Computed values

Crystal & Space group & experimental value & Theory & Remark & Theoretical band gap [eV] \\
\hline
Os3As2S4 & P21/c & - & DFT-r2SCAN & - & 0.7 \\
Tl$_{2}$CdO$_{2}$ & R$\bar{3}$m & - & HSEsol & - & 1.0 \\
TaNbO$_{4}$ & C2/m & - & DFT-HSE06 & - & 0.8 \\
AgGeTeO$_{6}$ & C2 & - & DFT-HSE06 & - & 2.0 \\
Cd$_{14}$SnSe$_{16}$ & Cmm2 & - & DFT-HSE06 & - & 1.4 \\
Rb$_{2}$LiCuMg$_{2}$Te$_{4}$ & C222 & - & DFT-HSE06 & - & 3.0 \\
InGaN$_{2}$ & P3m1 & In0.5Ga0.5N (alloy, wurtzite, P63mc): band gap 1.75 eV (film, 295 K, optical absorption) & DFT-HSE06 & - & 0.8 \\
PtS & P42/mmc & optical gap 0.8 eV (tetragonal, B17, polycrystal) & r2SCANh & - & 1.5 \\
LiAl7O2N6 & Pbam & - & DFT-r2SCAN & - & 4.7 \\
Mg$_{10}$(CN$_{2}$)$_{9}$BrCl & P$\bar{3}$m1 & - & r2SCAN+rVV10 & - & 2.6 \\
ZrNi$_{5}$ & P6/mmm & ZrNi5 (AuBe5 type, F-43m): band gap 0 eV (a metal, no gap) & DFT-r2SCAN & - & 0.0 \\
Nd$_{2}$Mn$_{2}$O$_{7}$ & Fd$\bar{3}$m & - & DFT-HSE06 & 4f levels left out & 2.3 \\
Mg15AlTe8Se8 & R3m & - & HSEsol & - & 1.2 \\
CsHfReN4 & P63 & - & DFT-HSE06 & - & 2.7 \\
La8Ti7WMoSb7O48 & P312 & - & DFT-HSE06 & - & 1.3 \\
Cd$_{3}$In$_{3}$As$_{2}$PSe$_{3}$ & Cm & - & an optimally tuned hybrid with spin-orbit coupling & - & 0.9 \\